DFT results

At the SevenNet-l3i5 (machine-learned potential) level, In₆AlN₇ (space group C2/m) shows an E_form of 0.13 eV/atom. At the GGA-PBEsol level, Sr₃ZrTi₂O₉ (space group P3̄m1) (biaxially strained by +1.5% in the (112̄0) plane) shows a strain energy Es of 5.401 meV per atom and an average of the two in-plane principal stresses (tension taken as positive) of 4.727 GPa. According to GGA-PBE, CsCl-type silver(I) chloride has an average volume per atom of 20.1 A^3/atom. Measurements on AgCl (Fm-3m) find a volume of 21.33 Å³/atom (diffraction). At the LDA (VWN) level, Li₄Mg (space group C2/m) (biaxially strained by +3% in the (001) plane) shows a density of states within about 0.2 eV of the Fermi energy of 0.508 states/eV per atom. At the GFN1-xTB (tight binding) level, ZrMoS₄ (space group P6̄m2) (under uniaxial strain of -1.5% in the [112̄0] direction) shows a strain energy Es of 1.474 meV per atom and a uniaxial stress (tension positive) of -1.632 GPa. At the r2SCAN+D3(BJ) level, SnReS₂Se₂ (space group P3m1) shows an average volume per atom of 21.5 A^3/atom. According to DFT-LDA, germanium(II) oxide (space group P4/nmm) has an average volume per atom of 13.0 A^3/atom. At the GGA-PBE level, FePdAs (space group P6̄2m) (remark: not the ground state) shows an average volume per atom of 14.7 A^3/atom.